{"compound": "ordered Rb0.5Li0.5HBrCl", "space_group": "C2", "system": "C2-ordered, unlike-pair fraction 67%", "method": "GGA-PBEsol", "average volume per atom [A^3/atom]": 25}
{"compound": "W5Mn", "space_group": "Cmmm", "system": "ferromagnetic (010) planes stacked antiferromagnetically", "method": "r²SCAN", "remark": "doubtful: it includes the strain energy of another functional's geometry", "energy referenced to the solution from a ferromagnetic initial guess [meV per Mn atom]": 50.86}
{"compound": "Ge4SSeTe2", "space_group": "C2/m", "method": "HSE", "theoretical band gap Eg [eV]": 0.4}
{"compound": "C2N2O", "space_group": "Cmce", "method": "rVV10", "ΔEf [eV atom⁻¹]": 0.4}
{"compound": "SnFeSc3", "space_group": "Pm-3m", "method": "r²SCAN", "average volume per atom [A^3/atom]": 22}
{"compound": "Li3NbS2Se2", "space_group": "Cmm2", "system": "+1.6% biaxial strain in the (100) plane, other dimensions held", "method": "r²SCAN", "remark": "doubtful", "hole conductivity effective mass (directional harmonic mean) [m_e]": 1.944}
{"compound": "HfCrRuAl", "space_group": "F-43m", "system": "spins parallel", "method": "SCAN+rVV10", "net magnetic moment μ [μB/atom]": 0.8}
{"compound": "AlLu4Mg3", "space_group": "P4/mmm", "system": "ε_biax = +2.4% in the (001) plane, all other strains zero", "method": "r²SCAN", "mean nearest-neighbour distance [angstrom]": 3.204, "shortest Mg–neighbor distance in the first coordination shell [angstrom]": 3.245, "distance from magnesium to the furthest atom in its first coordination sphere [angstrom]": 3.790}
{"compound": "NdPt2Zn3", "space_group": "P6/mmm", "method": "PBEsol+SOC", "remark": "doubtful", "near-Fermi-level density of states (DOS, window half-width ≈ 0.2 eV) [states/eV per atom]": 1.277}
{"compound": "PdPtCoFe", "space_group": "Pmmm", "system": "same cell size and shape as FeCoPtNi", "method": "LDA", "near-Fermi-level density of states (DOS, window half-width ≈ 0.2 eV) [states/eV per atom]": 0.718, "avg. Fermi velocity vF [10⁵ m/s]": 3.667, "spin polarization near the Fermi level [%]": -29.17, "largest atomic spin magnetic moment [μB]": 2.729, "magnetocrystalline anisotropy energy (MAE, easy axis positive) [meV per atom]": 0.760, "magneto-crystalline anisotropy energy (MAE) per volume (positive values favour an easy axis) [MJ/m³]": 10.21}
{"compound": "RuMn4Nb5", "space_group": "P4/mmm", "system": "under biaxial strain of +1% in the (001) plane", "method": "GGA-PBEsol", "remark": "doubtful: the average over energy may be far from the value at the Fermi level itself, and can even change the other way", "near-Fermi-level density of states (DOS, window half-width ≈ 0.2 eV) [states/eV per atom]": 0.535}
{"compound": "palmierite-type Nb2Ba3O8", "system": "under biaxial strain of +0.5% in the (0001) plane", "method": "GGA-PBEsol", "hole conductivity effective mass (directional harmonic mean) [m_e]": 1.559, "strain energy [meV per atom]": 0.123, "⟨σ∥⟩ (tension positive) [GPa]": 0.468}
{"compound": "In2V3TiSi2", "space_group": "P3m1", "method": "GGA-PBEsol", "near-Fermi-level density of states (DOS, window half-width ≈ 0.2 eV) [states/eV per atom]": 0.768, "spin polarization near the Fermi level [%]": 2.12, "largest atomic spin magnetic moment [μB]": 0.060}
{"compound": "ordered MgS0.375Se0.5Te0.125", "space_group": "P4/mmm", "method": "LDA", "average volume per atom [A^3/atom]": 20}
{"compound": "iron distannide", "space_group": "Fddd", "method": "PET-OMat-S (machine-learned potential)", "Voigt–Reuss–Hill shear modulus [GPa]": 52.41, "VRH Young's modulus [GPa]": 129.5, "Poisson's ratio (Voigt–Reuss–Hill average)": 0.235, "polycrystalline P-wave velocity [km s⁻¹]": 4.237, "transverse sound velocity vt of the polycrystalline aggregate [km s⁻¹]": 2.493, "θD^el [K]": 306.9}
{"compound": "Fe4PtNi5", "space_group": "C2/m", "method": "GGA-PBEsol", "average volume per atom [A^3/atom]": 11}
{"compound": "KB2BiO6", "space_group": "R-3", "method": "HSE", "ΔEf [eV atom⁻¹]": -1.9}
{"compound": "Ni4In3Sn2Sb", "space_group": "P3m1", "method": "PET-OMat-S (machine-learned potential)", "Voigt–Reuss–Hill shear modulus [GPa]": 28.57, "VRH Young's modulus [GPa]": 77.11, "C11 [GPa]": 114.1, "C12 [GPa]": 75.82, "C13 [GPa]": 69.32, "C33 [GPa]": 112.2}
{"compound": "AlNiMoTa", "space_group": "F-43m", "system": "-0.75% [001] uniaxial strain", "method": "vdW-DF-C09", "near-Fermi-level density of states (DOS, window half-width ≈ 0.2 eV) [states/eV per atom]": 0.482, "avg. Fermi velocity vF [10⁵ m/s]": 2.384, "strain energy [meV per atom]": 0.455, "axial stress under uniaxial loading (tensile positive) [GPa]": -1.363}
{"compound": "Hg3Mn2Hf", "space_group": "P4/mmm", "method": "r²SCAN", "average volume per atom [A^3/atom]": 19}
{"compound": "silicon arsenide", "space_group": "Pnnm", "system": "at 8 GPa", "method": "PBEsol+D3(BJ)", "theoretical band gap Eg [eV]": 0.0, "experiment": "SiAs (C2/m) at ambient pressure: band gap 1.45 eV (powder, diffuse reflectance)"}
{"compound": "InB5N4P2", "space_group": "P-6m2", "method": "rVV10", "average volume per atom [A^3/atom]": 14}
{"compound": "In5RhHf", "space_group": "P4/mmm", "method": "TPSS", "near-Fermi-level density of states (DOS, window half-width ≈ 0.2 eV) [states/eV per atom]": 0.421}
{"compound": "SrMg2As2O8", "space_group": "R-3", "method": "SevenNet-0 (machine-learned potential)", "ΔEf [eV atom⁻¹]": -2.1}
{"compound": "TiWNiCu", "space_group": "Pm", "method": "r²SCAN", "ΔEf [eV atom⁻¹]": 0.0}
{"compound": "CuLu3O6", "space_group": "P-1", "system": "-3% [010] uniaxial strain", "method": "GGA-PBEsol", "theoretical direct gap Eg,dir [eV]": 0.768}
{"compound": "Ru6TiSi5", "space_group": "Cmmm", "system": "+1% [010] uniaxial strain", "method": "WC", "near-Fermi-level density of states (DOS, window half-width ≈ 0.4 eV) [states/eV per atom]": 0.207}
{"compound": "CuW2Ta", "space_group": "Fm-3m", "method": "WC", "avg. Fermi velocity vF [10⁵ m/s]": 2.466}
{"compound": "ordered Hf0.25Zr0.25Ti0.5SSe", "space_group": "C2/m", "system": "at 1 GPa", "method": "r2SCAN+D3(BJ)", "distance from selenium to the furthest atom in its first coordination sphere [angstrom]": 2.652, "ΔV/V0 [%]": -2.819}
{"compound": "ZrIrSi", "space_group": "Pnma", "system": "on the lattice of NbIrSi", "method": "r²SCAN", "mean nearest-neighbour distance [angstrom]": 2.492, "average distance from the Zr site to its 15 nearest neighbors [angstrom]": 2.962}
{"compound": "PbH3Br", "space_group": "Cmc21", "system": "at 7.5 GPa", "method": "HSE06+D3", "unit-cell edge length a [angstrom]": 6.694, "b [angstrom]": 5.416, "c-axis lattice parameter [angstrom]": 8.062, "crystal density [g cm⁻³]": 6.593, "mean nearest-neighbour distance [angstrom]": 1.839, "shortest Br–neighbor distance in the first coordination shell [angstrom]": 2.321}
{"compound": "TaAuF6", "space_group": "P42/mcm", "system": "same cell size and shape as AgTaF6", "method": "HSE", "theoretical direct gap Eg,dir [eV]": 3.708, "Voigt–Reuss–Hill shear modulus [GPa]": 2.92, "VRH Young's modulus [GPa]": 8.53, "C11 [GPa]": 44.45, "C12 [GPa]": 31.88, "C13 [GPa]": 27.17}